Computed values

With GGA-PBEsol, we obtain for Fe2Co2NiPt (space group P4mm) (1 + 1 superlattice) a mean atomic volume of 11.6 Å^3/atom.
With optB88-vdW, we obtain for an atomically thin sheet of ordered In$_{0.5}$Ga$_{0.5}$Se$_{0.5}$Te$_{0.5}$ (bilayer, 180° twist, Te on top of Se) (remark: doubtful) a valence band maximum below the vacuum level of 5.97 eV.
Calculations on ordered Cs$_{0.5}$K$_{0.5}$AlF$_{4}$ (space group P-4m2, No. 115) ((2+2) SL) with GGA-PBEsol yield a formation energy from the elements of -3.22 eV atom⁻¹.
Calculations on HfZrS2TeSe (space group Pm) (1 + 1 superlattice) with GGA-PBEsol yield a mean density of states in a window of roughly ±0.4 eV centred on E$_{F}$ of 0.153 states/eV per atom.
Calculations on ordered Mg$_{0.5}$Zn$_{0.5}$S (space group P3m1, No. 156) with GGA-PBEsol yield a reciprocal of the direction-averaged inverse hole effective mass of 0.494 m_e.
Calculations on layered hexagonal scandium mononitride with PET-OMAD-S (machine-learned potential) yield a mean atomic volume of 13.1 Å^3/atom. Measurements on ScN (Fm-3m) find a volume of 10.94 Å³/atom (diffraction).
Calculations on ordered NiPdSi$_{0.5}$Ge$_{1.5}$ (space group Pm, No. 6) ((2+2) SL) with GGA-PBEsol yield a mean density of states in a window of roughly ±0.4 eV centred on E$_{F}$ of 0.301 states/eV per atom.
With PET-OMAD-S (machine-learned potential), we obtain for BaAl4 (space group I4/mmm) a formation energy from the elements of -0.22 eV atom⁻¹. Experimentally, it has a formation enthalpy of -28 kcal/mol (298 K).
With PBE+D3(BJ), we obtain for an atomically thin sheet of TaSSe a formation energy from the elements of -0.87 eV atom⁻¹.
Calculations on SnCsIClBr (space group Pmmm, No. 47) ((1+1) SL) with GGA-PBEsol yield a mean atomic volume of 39.6 Å^3/atom.
Calculations on NiCoGeSi (space group Pmn2$_{1}$, No. 31) ((2+2) SL) with GGA-PBE yield a mean atomic volume of 12.7 Å^3/atom.
Calculations on ordered Mg$_{0.5}$Zn$_{0.25}$Cd$_{0.25}$Te (space group P-4m2, No. 115) ((3+3) SL) with mBJ yield a CBM effective mass of 0.21 m_e.
With rev-vdW-DF2, we obtain for a sheet of GeSb2S4 (two layers, turned 180°, S over Sb) a lattice parameter a of 3.849 Å, an average nearest-neighbour interatomic distance of 2.657 Å, a thickness between the outermost atoms of 22.79 Å and a vertical separation of the two layer centers of 12.77 Å.
Calculations on ordered Zn$_{0.5}$Cd$_{0.5}$O (space group P-4m2, No. 115) with SevenNet-0 (machine-learned potential) yield a mean atomic volume of 14.6 Å^3/atom.
Calculations on SnPbSi2CGe3 (space group Pm) (2 + 2 superlattice) with r²SCAN yield a mass density of 5.599 g/cm³, an average nearest-neighbour interatomic distance of 2.239 Å, a lattice parameter a of 6.540 Å, a lattice parameter b of 3.968 Å, a unit cell dimension c of 14.07 Å and a conventional-cell β of 96.31 °.
With r²SCAN, we obtain for ZrSnS3Te (space group P21) (4 + 4 superlattice) a formation energy from the elements of -0.80 eV atom⁻¹.
With SCAN, we obtain for a sheet of TaSe2 (two layers, turned 180°, Se over Se) an E$_{vac}$ − E$_{F}$ of 5.55 eV.
Calculations on TiNbBa$_{2}$O$_{6}$ (space group P4/mmm, No. 123) with SevenNet-0 (machine-learned potential) yield a stiffness matrix element C44 of 82.00 GPa and a frequency of the highest optical mode at Γ in the computed cell of 460.9 cm-1.
Calculations on La2Te2BrCl (space group P21/c) (2 + 2 superlattice) with GGA-PBE yield a mean atomic volume of 29.7 Å^3/atom.
With HSE06@PBE, we obtain for a sheet of Ga2SeS (two layers, parallel, S over Se) a calculated smallest valence-to-conduction band gap at the same k-point of 2.735 eV.
With HSE06+D3(BJ), we obtain for an atomically thin sheet of ordered In$_{0.5}$Ga$_{0.5}$S (180°-twisted bilayer, S-on-S stacking) (remark: doubtful) a valence band maximum below the vacuum level of 6.34 eV.
Calculations on hcp platinum with GGA-PBEsol yield a mean density of states in a window of roughly ±0.4 eV centred on E$_{F}$ of 1.543 states/eV per atom.
Calculations on NiCoTe$_{4}$ (space group P-3m1, No. 164) ((1+1) SL) with MACE-MPA-0 (machine-learned potential) yield a mean atomic volume of 23.4 Å^3/atom.
With r²SCAN, we obtain for TaNbCN (space group Pmm2) (2 + 2 superlattice) a mean atomic volume of 11.2 Å^3/atom.